DFT results

DFT-PBEsol run on YScAlN₃ (space group Imm2) finished: average volume per atom = 11.4 Å³/atom
DFT-r2SCAN run on fcc platinum finished: average volume per atom = 15.3 Å³/atom [experiment: volume 15.09 Å³/atom (diffraction)]
DFT-r2SCAN run on LaSO (space group Cmce) finished: average volume per atom = 19.5 Å³/atom [experiment: volume 19.43 Å³/atom (diffraction)]
DFT-r2SCAN run on Fe₃Co₂Ni₇ (space group P2/m) finished: average volume per atom = 10.9 Å³/atom
DFT-r2SCAN run on CsCNS (space group Pnma) finished: average volume per atom = 26.7 Å³/atom [experiment: volume 26.31 Å³/atom (diffraction)]
MACE-MPA-0 (machine-learned potential) run on AuCuBi (space group P4/nmm) (remark: doubtful: it relaxed to a cell whose proportions differ from the given one's by over 8%) finished: average volume per atom = 20.4 Å³/atom
DFT-PBEsol run on GeSiAs₂O (space group Cc) finished: average volume per atom = 20.4 Å³/atom
r2SCAN+D3(BJ) run on NaCl-type strontium sulphide finished: average volume per atom = 27.2 Å³/atom [experiment: volume 27.27 Å³/atom (diffraction)]